Simulation summary

crystal	symmetry	functional	remark	volume per atom [A^3/atom]	measured
tetragonal PdSe (palladium(II) selenide)	P42/mbc	MS2	-	19.7	volume = 19.50 Å³/atom (153 K, diffraction)
B2 YRh	Pm-3m	revPBE	-	20.6	volume = 19.77 Å³/atom (diffraction)
AlB2-type tantalum diboride	P6/mmm	HSEsol	-	8.9	volume = 8.90 Å³/atom (diffraction)
tetragonal PdSn2	I41/acd	r2SCAN	-	22.0	volume = 21.37 Å³/atom (diffraction)
BaSn2S5	Pccn	r2SCAN	-	26.0	volume = 25.21 Å³/atom (293 K, diffraction)
Na3Sn2ClF6	R-3c	r2SCAN	-	17.0	-
CoSb2O6	P42/mnm	revPBE+D3	D3 may have made this false	11.6	volume = 11.14 Å³/atom (diffraction)
HfAu2	I4/mmm	B3LYP	-	19.2	-
rhombohedral Cr2(SO4)3 (chromic sulfate)	R-3	r2SCAN	-	12.4	volume = 12.30 Å³/atom (diffraction)
cubic Laves phase GdPt2	-	optB86b-vdW	-	18.8	volume = 18.54 Å³/atom (diffraction)
hcp rhenium	-	LDA	-	14.3	volume = 14.71 Å³/atom (diffraction)
cubic NaBrO3 (sodium bromate)	P213	LDA	-	13.7	volume = 15.09 Å³/atom (diffraction)